[rMS-RPBEl] cubic NdIr2 in Fd-3m, #227: ΔH_f = -0.6 eV per atom [measured: formation enthalpy = -202.8 kJ/mol (powder, direct synthesis calorimetry)]
[DFT (PBEsol)] trigonal RbCaSbBr6 in P312, #149: ΔH_f = -1.5 eV per atom
[hybrid DFT (HSE06)] MgYPt2Al2 in P-3m1 (remark: doubtful: it includes the strain energy of another functional's geometry): ΔH_f = -1.1 eV per atom
[DFT (LDA)] beta-zinc diphosphate (remark: doubtful: it includes the strain energy of another functional's geometry): ΔH_f = -2.2 eV per atom [measured: Zn2P2O7 (C2/c): formation enthalpy = -600 kcal/mol (single crystal, 298.15 K)]